Computed values

Crystal  Symmetry  System  experiment  Functional  Remark  Result
AlCo3Zr2  R-3m  -  -  GGA-PBEsol  -  second-order elastic constant C33 290.3 GPa; second-order elastic constant C44 57.72 GPa; νH 0.299; longitudinal wave speed cL in a polycrystal 6.135 km s⁻¹; polycrystalline transverse sound velocity 3.283 km s⁻¹; θD^el 453.9 K
HgMoO4 (mercury(II) molybdate)  C2/c  uniaxially strained by +0.8% along [100]  -  r2SCAN0  -  calculated minimum direct energy gap 4.767 eV
LiYF4  P4/mmm  -  LiYF4 (scheelite, I41/a): band gap = 10.3 eV (single crystal)  evGW0@PBEsol  -  calculated energy band gap 11.4 eV
Al7As6Sb  R3m  -  -  GGA-PBEsol  -  ΔEf -0.4 eV per atom
Tl3TaS4  I-43m  -  volume = 28.20 Å³/atom (diffraction)  HSE  -  V/N 30 Å³ per atom
Ga3Sc2La  P4/mmm  +1.6% (001) biaxial strain  -  PET-OMAD-S (machine-learned potential)  -  softest optical mode frequency at q = 0 (negative if unstable) 77.97 cm⁻¹
ZrBa6Se5O3  Fmm2  -  -  HSE  -  calculated energy band gap 2.8 eV
Mg2BiSbO6  R-3  -  -  SevenNet-0 (machine-learned potential)  -  softest optical mode frequency at q = 0 (negative if unstable) 102.5 cm⁻¹
SnGa2ZnN4  I-4  -  -  HISS  -  calculated energy band gap 2.9 eV
AuFr2Cl5  P4/mmm  at the lattice parameters of Fr2CuCl5  -  r²SCAN  without LO-TO splitting  highest phonon wavenumber at q = 0 (without LO–TO splitting) 280 cm⁻¹
NbTaGe  Fmmm  -  -  HSE  without LO-TO splitting  highest phonon wavenumber at q = 0 (without LO–TO splitting) 309 cm⁻¹
fluorite CdF2  Fm-3m  -1.5% uniaxial strain along [111]  unstrained CdF2 (Fm-3m): volume = 13.03 Å³/atom (diffraction)  r²SCAN  -  V/N 13 Å³ per atom
orthorhombic zirconium molybdate  -  -  -  r2SCAN+D3(BJ)-ATM  without LO-TO splitting  highest phonon wavenumber at q = 0 (without LO–TO splitting) 1018 cm⁻¹
In2PAs  I-42d  -  -  DFT-LDA  doubtful: the gap is so narrow that the bands may be crossed or inverted  calculated energy band gap 0.1 eV
Ti4AsN2S  P-6m2  -  -  HSE12s  -  calculated energy band gap 0.0 eV
Al3InAs4  P-43m  -  -  r2SCAN+D3(BJ)  -  V/N 24 Å³ per atom